Simulation summary

Compound; Symmetry; Case; Functional; Unit-cell edge length a [angstrom]; b-axis lattice constant [angstrom]; c [angstrom]; ρ [g/cm3]; Average nearest-neighbour interatomic distance [angstrom]; Shortest Co nearest-neighbour distance [angstrom]; experiment
VCoSi; Pnma; -2% biaxial strain in the (100) plane; DFT (PBE); 6.075; 3.491; 6.703; 6.446; 2.312; 2.218; VCoSi (Pnma): a = 5.954, b = 3.596, c = 6.856 Å (293 K, diffraction, on the paper's own axes)